Calculated properties

At the DFT (PBEsol) level, TiPt8 (I4/mmm) shows a density of states within about 0.2 eV of the Fermi level of 0.903 states/eV per atom.
At the r2SCAN meta-GGA level, MnRh2Ga (Fm-3m) (uniaxially strained by -1.5% along [001]) shows a density of 10.11 g/cm³, a mean distance to the nearest neighbour of 2.603 Å, a shortest distance from Mn to its first shell of neighbours of 2.603 Å, a longest distance from Mn to its first shell of neighbours of 2.603 Å and a mean transverse strain of 0.521 %.
At the HSE06 hybrid DFT level, HgZn3SeTe3 (R3m) (under 2 GPa pressure) shows a calculated band gap of 0.8 eV.
According to DFT (PBEsol), Ba2ScAgO4 (P4/mmm) has an elastic constant C13 of 45.09 GPa, an elastic constant C33 of 202.4 GPa, an elastic constant C44 of 14.15 GPa and a Poisson's ratio (Hill average) of 0.331.
According to HSE06 hybrid DFT, Zr6C5 (C2/m) has a calculated band gap of 0.0 eV.
According to DFT (PBEsol), Hf2Mo (Cmcm) has a density of states within about 0.2 eV of the Fermi level of 1.159 states/eV per atom.
According to DFT (PBEsol), Hf4InSnN2 (P-6m2) has a bulk modulus of 160 GPa.
As measured, ScAlO3 (perovskite, Pnma) has a shear modulus of 140 GPa (isotropic aggregate value). According to DFT (PBEsol), ScAlO3 (Pm-3m) has a hole mass (harmonic mean over directions) of 0.633 m_e, a shear modulus (Hill average) of 138.3 GPa, a Young's modulus (Hill average) of 341.3 GPa, an elastic constant C11 of 416.8 GPa and an elastic constant C12 of 112.8 GPa.
At the r2SCAN meta-GGA level, Cd3MgS2Se2 (R3m) (remark: without LO-TO splitting) shows a highest zone-center phonon frequency of 360 cm-1.
According to MACE-MPA-0+D3(BJ) (machine-learned potential), KLi2Bi (Pmmn) has a formation energy of -0.5 eV/atom.
At the BLYP level, InGaBAlP4 (Pm) shows a formation energy of -0.3 eV/atom.
At the CAM-B3LYP level, Li2CdThTe4 (P2/m) shows a volume of 30 Å³/atom.
According to r²SCAN+rVV10, Pt3Si (Pm-3m) has a density of states within about 0.2 eV of the Fermi level of 0.346 states/eV per atom, a mean Fermi velocity of 3.473 10⁵ m/s, a Drude plasma energy (mean over directions) of 2.893 eV and a resistivity times mean free path, ρλ (mean over directions) of 22.88 10⁻¹⁶ Ω m².
According to DFT (PBEsol), Mg4Cu3AgSb4 (P-43m) has a longitudinal speed of sound in a polycrystal of 4.429 km/s, a transverse speed of sound in a polycrystal of 2.377 km/s and an elastic Debye temperature of 289.7 K.
At the SCAN level, NaBaAgSnS4 (I-4) (remark: doubtful: it includes the strain energy of another functional's geometry) shows a formation energy of -1.2 eV/atom.
According to HSE06 hybrid DFT, TiMg2 (P6/mmm) (remark: without LO-TO splitting) has a highest zone-center phonon frequency of 313 cm-1.
According to r²SCAN-L, ordered ZrW0.5Mo0.5 (P4mm) has a calculated band gap of 0.0 eV.
At the SCAN level, TaSi5C4Ge2 (P3m1) (remark: doubtful: it includes the strain energy of another functional's geometry) shows a formation energy of 0.2 eV/atom.
Experiment gives NbIr3 (Pm-3m) a volume of 14.75 Å³/atom (diffraction). At the optB88-vdW level, L12 NbIr3 shows a volume of 15 Å³/atom.
According to PBEsol+D3, Mg2Hg2S3Se (P3m1) has a mean electron effective mass of 0.10 m_e.
At the PET-OMAD-S (machine-learned potential) level, Ti5Zn (P4/mmm) (remark: doubtful: it relaxed to a cell whose proportions differ from the given one's by over 8%) shows a lowest optical phonon at the zone centre (negative if imaginary) of 83.80 cm⁻¹.
According to r2SCAN meta-GGA, Sc3SnO (Pm-3m) (on the lattice of La3SnO) has a density of states within about 0.2 eV of the Fermi level of 1.641 states/eV per atom.
According to DFT (PBEsol), Y2SbSe (P4/mmm) has a formation energy of -1.5 eV/atom.
At the DFT (PBEsol) level, Sr4P2ClBr (P2/m) shows a static dielectric constant of 14.